Formula, Theory, Energy of Mn²⁺'s emission [eV]
brucite MDH, "a hybrid's calculation of manganese's light (HSE06 ΔSCF on r2SCAN+U's structure, scaled to measurement)", 1.58